DFT results

According to r2SCAN, Ti5NbMn6 [Immm, orthorhombic] has a V/N of 13.7 Å³ per atom.

At the r2SCAN level, Ca2RuGa2 [Immm] shows a V/N of 22.0 Å³ per atom.

According to r2SCAN+U+rVV10, Na2AgMnBr6 [P1, triclinic] has a V/N of 26.8 Å³ per atom.

According to r2SCAN+rVV10, C12H12N4O3 [P-1, triclinic] has a V/N of 8.8 Å³ per atom.

At the r2SCAN level, Yb2GaPO6 [I4/m, tetragonal] shows a V/N of 10.2 Å³ per atom.

According to r2SCAN, LaRhAs [P-6m2, hexagonal] has a V/N of 22.0 Å³ per atom. In experiments on LaRhAs (I41md), the volume is 21.84 Å³/atom (diffraction).

According to r2SCAN, Y2Pt2Ag [P4/mbm, tetragonal] has a V/N of 21.5 Å³ per atom.

According to r2SCAN, Sc4RhPd2 [R-3m, rhombohedral] has a V/N of 19.4 Å³ per atom.

At the r2SCAN level, BaCaAgF7 [P21/c, monoclinic] shows a V/N of 14.9 Å³ per atom.

At the r2SCAN+rVV10 level, C2H5FeN2O3S [C2/c, monoclinic] shows a V/N of 10.6 Å³ per atom. Experiment gives it a volume of 11.28 Å³/atom (150 K, diffraction).

According to r2SCAN, CaHfZn2 [P4/mmm] has a V/N of 20.4 Å³ per atom.

At the r2SCAN level, LaIr3Al5 [Pnma, orthorhombic] shows a V/N of 16.9 Å³ per atom.

At the r2SCAN+U+rVV10 level, KCeVCl6 [P-31c] shows a V/N of 29.4 Å³ per atom.

At the r2SCAN level, Hf3TiZn2 [P4/mmm] shows a V/N of 18.6 Å³ per atom.

At the r2SCAN level, Tl2PbTeO8 [P2/m, monoclinic] shows a V/N of 13.7 Å³ per atom.

According to r2SCAN, HfNb2 [I4/mmm, tetragonal] has a V/N of 19.4 Å³ per atom.